Calculated properties

HSE06 on r²SCAN geometries run on InGaZnO4 in a low-density amorphous state at 4.75 g/cm³, O atom (bonded to 4 Zn; 3.63 Å from the defect) at an O vacancy holding one H (charge +1; as H on metal; the missing O was bonded to 1 In and 2 Ga; nearest metals In at 2.0 Å, Ga at 2.7 Å, Ga at 2.9 Å, Zn at 3.2 Å and Zn at 3.3 Å) (remark: such values missed their lab check; a learned potential made the glass; includes a lasting rearrangement of the glass) finished: ¹⁷O quadrupolar coupling constant C_Q = 2.50 MHz
r²SCAN-D4//ωB97X-D3(BJ) run on electron-impact ion-pair formation from gas-phase SeO3 giving SeO2⁺ and O⁻ (remark: not checked against measurements) finished: thermodynamic threshold (T = 0 K) = 12.22 eV
optB88-vdW//rev-vdW-DF2 run on Al–CH3CH(CH2)CH3 bond cleavage in Al(CH3CH(CH2)CH3)(Cp)* to give Al(Cp)* and CH3CH(CH2)CH3* on the Al/Ni-terminated (110) surface of NiAl (remark: the same calculation in rev-vdW-DF2 missed its lab check) finished: activation barrier relative to the adsorbed reactant = 0.40 eV
ωB97X-D3(BJ) run on intermediate in the addition WO2Cl2(g) + BH3(g) → WH(O)(BH2O)Cl2(g), singlet, both breaking and forming bonds present finished: entropy minus the summed entropies of the isolated reactants, all at 1 bar and 298 K = -145.0 J/(mol K), d(W–B) of the additional bond between the reactants = 2.42 Å, W–B Mayer BO (additional inter-reactant bond) = 0.28, overall charge on the first reactant's atoms by Hirshfeld (stockholder) partitioning = 0.08 e
transition-state theory on ωB97M-V//r²SCAN+rVV10 with a CCSD(T) cluster correction run on hydrogen-terminated Si(001)-2×1 surface, reaction GeH4(g) + H* → GeH3* + H2(g) (exchange with a surface group; the molecule's Ge atom gives one of its own H atoms to the leaving group, and takes the surface's) at a surface Si atom, in-plane supercell area 2.36 nm² (remark: not checked against measurements) finished: log10 of the gas-surface reaction rate in s⁻¹ per free site at a reactant gas pressure of 1 Torr and 400 °C = -10.0, log10 of the gas-surface reaction rate in s⁻¹ per free site at a reactant gas pressure of 1 Torr and 600 °C = -6.5, log10 of the gas-surface reaction rate in s⁻¹ per free site at a reactant gas pressure of 1 Torr and 800 °C = -4.2, log10 of the gas-surface reaction rate in s⁻¹ per free site at a reactant gas pressure of 1 Torr and 1000 °C = -2.7, log10 of the rate constant in s⁻¹ from the adsorbed state at 400 °C = -2.6, log10 of the rate constant in s⁻¹ from the adsorbed state at 600 °C = 1.1
BEEF-vdW on rescaled rev-vdW-DF2 geometries run on substitutional Ir at the Al site 2.5 Å below the Al/Sc-terminated Al3Sc(111) surface (remark: the same calculation in rev-vdW-DF2 missed its lab check on pure metals) finished: formation energy of substitutional Ir on the Al site (referenced to the elemental solids) = -0.84 eV, segregation energy ΔE_seg referenced to a like site 4.9 Å beneath the surface (negative values favour this site) = 0.10 eV
HSE06+D3(BJ) run on Mo vacancy near the interface of h-BN on monolayer MoS2, z = 3.1 Å into the ML MoS2 from interface 2, site with 6 S nearest neighbours (remark: one site in one model; the carrier is trapped on other atoms nearby; a broken-symmetry spin state) finished: integrated spin density in charge state -1 = 1 Bohr magnetons, shortest S-S distance across the vacancy in charge state -1 = 2.03 Å, Hirshfeld spin on the main spin-bearing atom, Mo, q = -1 = 0.56 Bohr magnetons
r²SCAN+rVV10 run on amorphous Si3N4 with 4.3 NH2 and 4.3 NH per nm², band of the symmetric N-H stretch of NH2 bonded to Si (3 modes per cell), 1.2 nm² cell (remark: such values missed their lab check in r2SCAN+rVV10; one small patch, and a learned potential made the glass) finished: intensity-weighted average harmonic wavenumber = 3483 1/cm, anharmonic frequency (Morse estimate) = 3325 1/cm, ω_harm (D in place of H) = 2520 1/cm
r²SCAN+rVV10 run on GaEt3 adsorbed on hydroxylated monoclinic HfO2(-111), with 2.3 terminal OH and 2.3 bridging OH per nm², undissociated, 0.76 molecules/nm² finished: net QTAIM charge of the adsorbate = -0.03 e, adsorption-induced vacuum level shift = 0.13 eV
vdW-DF2 run on Ga(CH3)3 on bare Ti(0001), undissociated, 0.84 molecules/nm² (remark: at best metastable, as a reacted form is lower in r2SCAN+rVV10) finished: shortest bond length between an C atom of the adsorbate and an Ti atom of the surface = 2.17 Å
G₀W₀@r²SCAN + r²SCAN relaxation energies run on t-zirconia, Cu in an interstitial position (remark: a lower state may be missing; less sure for a partly filled d or f shell; the host's gap may be too narrow; not converged with the cell's size; not checked against measurements) finished: (+2/+1) thermodynamic transition level above the valence band edge = 2.30 eV
r²SCAN+rVV10//rev-vdW-DF2 run on BN* dissociation to B* and N* on the Al-terminated Al3Ti(110) surface (remark: not checked against measurements; the surface itself rearranges) finished: reaction energy at infinite separation of the adsorbed species = 0.86 eV
PBEsol ΔSCF on r²SCAN+rVV10 geometries run on Ru(0001), with a full layer of H in fcc hollows, Br atom (bonded to 3 Ru of the surface) of reacted Br2 (split into 2 × Br (on Ru)), coverage 0.99 per nm² (remark: other products may be lower) finished: E_B(Br 3d5/2) (E_F = 0, calibrated to one experimental line) = 69.15 eV
rev-vdW-DF2 run on tetragonal diplatinum silicide (I4/mmm), (213) surface plane, outer planes as cut: Pt/Pt/Si/Pt at depths of 0.0/0.7/1.0/1.3 Å, axes: 4.0 × 4.0 × 6.0 Å (remark: not checked against measurements) finished: work function Φ = 5.10 eV; vs experiment: Pt2Si (I4/mmm): work function 5.17 eV (photoemission in ultrahigh vacuum)
r²SCAN + a Boltzmann size-effect model run on In (I4/mmm), (001) top surface, current along [100], single crystal with fully diffuse surfaces finished: thin-film resistivity at 295 K and 5 nm thickness = 18.7 μΩ·cm, thin-film resistivity at 295 K and 10 nm thickness = 14.2 μΩ·cm, thin-film resistivity at 295 K and 20 nm thickness = 11.9 μΩ·cm
optB88-vdW//rev-vdW-DF2 run on splitting of adsorbed NH3 into adsorbed NH2 and one hydrogen adatom on the nitrogen-terminated (10-11) plane of epsilon-phase TaN (remark: the same calculation in rev-vdW-DF2 missed its lab check) finished: activation barrier relative to the adsorbed reactant = 0.85 eV, apparent activation barrier, referenced to the gas-phase reactant = -0.87 eV